First-principles data

- rhombohedral ordered Mg0.25Hg0.25Zn0.5S in R3m, (0001)-plane biaxial strain: +1.2%: LDA calculated band gap 0.8 eV
- monoclinic CuAl3 intermetallic in P2/c: HSE06 calculated band gap 0.0 eV
- tetragonal ordered K0.5Rb0.5MgSb in P4mm: PBEsol calculated band gap 1.2 eV
- 3C-silicon carbide: HSE12s calculated band gap 2.2 eV [measured: band gap = 2.3 eV (β (cubic, 3C))]
- NbTiSi4 in Amm2: PBEsol calculated band gap 0.0 eV
- Bi3SbS4Br4 in P1, +2.4% biaxial strain in the (100) plane, other dimensions held: B1WC calculated band gap 2.2 eV
- orthorhombic AlB2P2As in Imm2, (100)-plane biaxial strain: +1%: rSCAN calculated band gap 0.4 eV
- tetragonal ordered Mg0.8Zn0.2O in I4/m: HSE06 calculated band gap 5.2 eV
- Mg2PAt in I-42d: PBEsol calculated band gap 1.5 eV
- monoclinic ScNbO4 (scandium niobate) in C2/m: HISS calculated band gap 5.6 eV [measured: ScNbO4 (monoclinic wolframite-type, P2/c): band gap = 4.8 eV (powder, UV-vis diffuse reflectance)]
- CdI2-type tin diselenide, (0001)-plane biaxial strain: +1.5%: r²SCAN+D3(BJ) calculated band gap 0.8 eV [measured: unstrained SnSe2 (P-3m1): band gap = 1.03 eV]
- monoclinic lead tin selenide Pb2SnSe3 in P21/m: PBEsol calculated band gap 0.0 eV [measured: Pb2SnSe3 (alloy, Fm-3m): band gap = 0.1 eV (film, doped, 2 K, infrared Landau-level magneto-spectroscopy)]
- AlRhH6 in R-3m: HSE06 calculated band gap 0.0 eV
- monoclinic Ag2In intermetallic in C2/m, lattice parameters set to Mg2In values: HSE06 calculated band gap 0.0 eV
- CdY2SiO6 in R-3: sX-LDA calculated band gap 5.0 eV
- trigonal RbCaSbI6 in P312, (0001)-plane biaxial strain: +1.5%: DD-r²SCANH calculated band gap 4.1 eV